Computed values

## beta-quartz SiO2
HSE results
calculated E_gap: 7.28 eV
experimental value: SiO2 (amorphous, fused silica): band gap = 8.9 eV

## Li3NaH4 [Pmmm], (100) in-plane biaxial strain of -1.5%
GW (G0W0@PBE) results
calculated E_gap: 5.39 eV

## LiCl [P63mc], +1.6% uniaxial strain along [0001]
r²SCAN results
calculated E_gap: 6.56 eV
experimental value: unstrained LiCl (Fm-3m): band gap = 9.33 eV

## SnGeSeTe [R3m]
B3LYP results
calculated E_gap: 0.82 eV

## cubic SnSrO3
GGA-PBE results
calculated E_gap: 0.96 eV
experimental value: SnSrO3 (Pnma): band gap = 4.1 eV

## HfTiCrN3 [I4mm]
WC results
calculated E_gap: 0.00 eV

## SnSi5 [P21/m], (001) in-plane biaxial strain of +2%
GW (G0W0@PBE) results
calculated E_gap: 0.77 eV

## ThCr2Si2-type SrPd2Sb2 [I4/mmm]
r²SCAN results
calculated E_gap: 0.00 eV
experimental value: band gap = 0 eV (a metal, no gap)

## Al2PAs [P-4m2], shear strain of +3.6% between the [100] and [001] directions
PBE0 results
calculated E_gap: 2.46 eV

## ZrHfO4 [Pc], (001) plane strained biaxially by +1.6%, remaining dimensions unchanged
HSE06@PBE results
calculated E_gap: 5.79 eV

## NbTaP2 [Pmm2]
revPBE results
calculated E_gap: 0.00 eV

## spinel Co3S4, uniaxial [001] strain of -0.75%
GGA-PBE results
calculated E_gap: 0.00 eV